DFT results

formula; symmetry; case; functional; remark; result; expt.
fcc Pd; -; -; DFT-r2SCAN; -; "DOS near EF (about ±0.2 eV) 2.026 states/eV per atom; ⟨vF⟩ 2.971 10⁵ m/s"; -
Mo₄SeS₇; No. 8; -; MACE-MPA-0+D3(BJ) (machine-learned potential); -; atomic volume 18 Å3/atom; -
magnesium oxide MgO; No. 136; in the unit cell of ZnO; DFT-PBEsol; -; theoretical energy gap 3.4 eV; unstrained MgO (rock-salt, Fm-3m): band gap 7.8 eV (approximate)
manganese oxide MnO; No. 166; -; DFT-PBEsol; -; "a 3.146 Å; lattice constant c 7.284 Å; calculated density 5.662 g/cc; mean nearest-neighbour distance 2.184 Å"; "a = 4.45 Å (NaCl type, rhombohedrally distorted); MnO (manganosite, cubic, Fm-3m): density 5.37 g/cm³"
TaNbAsP; Imm2; +1.5% biaxial strain in the (001) plane; DFT-r2SCAN; -; "⟨vF⟩ 3.558 10⁵ m/s; total energy per atom referenced to zero strain 8.174 meV atom⁻¹; avg. in-plane stress (+ = tension) 5.293 GPa"; -
CsCl-type CoFe; -; -; DFT-PBE; -; atomic volume 11 Å3/atom; volume 11.66 Å³/atom (diffraction)
cesium calcium hydride CsCaH₃; No. 221; ε_biax = +2% in the (111) plane, all other strains zero; CHGNet 0.3.0 (machine-learned potential); -; "total energy per atom referenced to zero strain 2.122 meV atom⁻¹; avg. in-plane stress (+ = tension) 0.809 GPa"; -
HfZrS4; I-4m2; -; DFT-PBE; -; theoretical energy gap 0.5 eV; -
sodium barium vanadium fluoride NaBaV₂F₁₁; No. 87; -; DFT-r2SCAN; -; total magnetic moment per atom 0.0 μB/atom; -
β-AlGaO₃; No. 12; ε_biax = +3.6% in the (010) plane, all other strains zero; HSE06@PBE; -; theoretical Eg (direct) 4.433 eV; AlGaO3 (alloy, R-3c): band gap 6.45 eV (film, XPS energy-loss onset)
copper indium aluminum oxide Cu₂InAlO₄; No. 12; ε_[100] = +0.5%, uniaxial; DFT-PBEsol; -; CBM effective mass 0.53 mₑ; -
Al₇P₃As₄; No. 5; (001)-plane biaxial strain: +1%; DFT-PBE; -; "mh* (harmonic average over directions) 0.279 mₑ; total energy per atom referenced to zero strain 1.831 meV atom⁻¹; avg. in-plane stress (+ = tension) 1.337 GPa"; -
Hf₃GeSn₂; No. 187; -; rev-vdW-DF2; -; theoretical energy gap 0.0 eV; -
wurtzite AlSb; -; +3% shear deformation between [112̄0] and [0001]; DFT-PBE; doubtful; mean electronic dielectric constant ε∞ 11.83; unstrained AlSb (cubic, F-43m): electronic permittivity 10.24
Hf2ZrS6; C2/m; -3% biaxial strain in the (001) plane; PBE+D3(BJ); -; atomic volume 21 Å3/atom; -
intermetallic Fe₃Co₄Ni₅; No. 25; -; DFT-PBEsol; -; first-shell Fe bond distance (max.) 2.477 Å; -
intermetallic TlHg₃; No. 221; -; DFT-r2SCAN; -; DOS near EF (about ±0.2 eV) 0.285 states/eV per atom; -
copper gallium tungsten oxide CuGaW₂O₈; No. 3; -; PET-OMat-S+D3(BJ) (machine-learned potential); -; "VRH shear modulus G 70.04 GPa; isotropic Young's modulus in the Voigt–Reuss–Hill (VRH) scheme 183.1 GPa; isotropic Poisson ratio (VRH) 0.307; polycrystalline longitudinal elastic wave velocity vl 5.649 km/s; transverse wave speed cT in a polycrystalline solid 2.979 km/s; ΘD (elastic) 445.5 K"; -
niobium selenide NbSe₂; -; 2D sheet, -0.5% equibiaxial in-plane strain; GFN1-xTB (tight binding); -; "DOS near EF (about ±0.2 eV) 1.624 states/eV per atom; total energy per atom referenced to zero strain 0.208 meV atom⁻¹; average in-plane stress (tensile positive) -0.245 N/m"; -
Zn₂CdSeTe₂; No. 8; (010)-plane biaxial strain: -1.2%; DFT-r2SCAN; -; theoretical energy gap 1.4 eV; -
Pb6S3SeTe2; C2/m; -; DFT (LDA); -; atomic volume 27 Å3/atom; -
Bi₄SSe₅; -; 2D sheet; DFT-r2SCAN; doubtful: it includes the strain energy of another functional's geometry; formation energy per atom -0.4 eV atom⁻¹; -
cobalt nickel silicide Co₃NiSi₈; No. 12; ε_[001] = -2.4%, uniaxial; GFN1-xTB (tight binding); -; atomic volume 14 Å3/atom; -
Ga2TeSe; -; sheet, +3% uniaxial strain along a shortest lattice vector; DFT-r2SCAN; -; "total energy per atom referenced to zero strain 5.663 meV atom⁻¹; uniaxial stress (tension positive) 1.864 N/m"; -
calcium cadmium bromide CaCdBr₄; No. 12; -; PET-OMat-S+D3(BJ) (machine-learned potential); -; "VRH shear modulus G 8.23 GPa; isotropic Young's modulus in the Voigt–Reuss–Hill (VRH) scheme 21.27 GPa"; -
WMoS2Se2; P-6m2; -; vdW-DF; -; lowest optical phonon frequency at Γ (imaginary shown as negative) 24.13 cm⁻¹; -
intermetallic W₃Ni₂; No. 123; -; DFT (LDA); -; DOS near EF (about ±0.2 eV) 0.844 states/eV per atom; -
cubic NbAgO₃; -; -; DFT (LDA); doubtful: it includes the strain energy of another functional's geometry; total-energy difference E − E_Cmcm 49.37 meV atom⁻¹; -
copper zinc tin sulfide Cu₂ZnSnS₄; No. 121; -; revPBE+D3(BJ); -; theoretical energy gap 0.2 eV; -
zinc-blende SiC; -; (111)-plane biaxial strain: +3%; GW (G0W0 from PBE); -; theoretical Eg (direct) 5.276 eV; unstrained SiC (3C, F-43m): smallest direct gap 5.8 eV (X5v-X1c critical point transition, assigned with band calculation, reflectivity)
zinc tin oxide ZnSnO₃; No. 12; -; DFT-PBEsol; -; "a 12.87 Å; length of lattice vector b 3.240 Å; lattice constant c 6.065 Å; calculated density 6.284 g/cc; mean nearest-neighbour distance 1.961 Å; β (conventional cell) 104.0 deg"; -
rubidium sodium hydride RbNaH₂; No. 123; -; WC; -; theoretical energy gap 2.0 eV; -